Computed values

## Cd4SSe2Te in P3m1, trigonal
DFT-HSE06 results
calculated minimum direct band gap: 0.885 eV

## Sr2ThLi2S5 in C2/m, monoclinic
DFT-r2SCAN results
volume per atom: 23.3 Å³/atom

## KGeSb in P6_3mc, hexagonal
DFT-PBEsol results
calculated energy band gap: 0.28 eV

## α-VIr in Cmmm, orthorhombic, uniaxially strained by -0.5% along [100]
WC results
calculated energy band gap: 0.00 eV

## Mg2SiO4 (dimagnesium silicate) in P-3m1, trigonal, +3% isotropic strain within the (0001) plane
DFT-r2SCAN results
volume per atom: 10.9 Å³/atom
experiment: unstrained Mg2SiO4 (Pnma): volume = 10.37 Å³/atom (diffraction)

## In3Ga4P6As in R3m, rhombohedral, -3% isotropic strain within the (0001) plane
r2SCAN+D3(BJ) results
E(ε) − E(0): 22.65 meV atom⁻¹
average in-plane normal stress (+ tensile, − compressive): -5.585 GPa

## CoNi2Cu in P4/mmm
optPBE-vdW results
volume per atom: 11.2 Å³/atom

## chalcostibite copper antimony disulphide, (001)-plane biaxial strain: -2.4%, cell clamped out of plane
DFT-HSE06 results
calculated minimum direct band gap: 1.964 eV
E(ε) − E(0): 9.659 meV atom⁻¹
average in-plane normal stress (+ tensile, − compressive): -3.301 GPa
experiment: unstrained CuSbS2 (Pnma): smallest direct gap = 1.6 eV (300 K, optical absorption)

## Hf4RhZn in P4/mmm, +3% biaxial strain in the (001) plane, other dimensions held
optB86b-vdW results
D(E) averaged from about 0.2 eV below to about 0.2 eV above E_F: 0.623 states/eV per atom
E(ε) − E(0): 30.20 meV atom⁻¹
average in-plane normal stress (+ tensile, − compressive): 8.283 GPa

## WMo2Cr in F-43m, -2.25% biaxial strain in the (001) plane, other dimensions held
LAK results
E(ε) − E(0): 32.92 meV atom⁻¹
average in-plane normal stress (+ tensile, − compressive): -16.13 GPa

## FeRh2In in P4/mmm, tetragonal, uniaxially strained by -3% along [100]
DFT-PBEsol results
volume per atom: 14.6 Å³/atom

## MgHfCoGa in F-43m, cubic
DFT-HSE06 results
remark: doubtful: a missing or small moment may come from starting with too little spin, or none
E_f: -0.03 eV per atom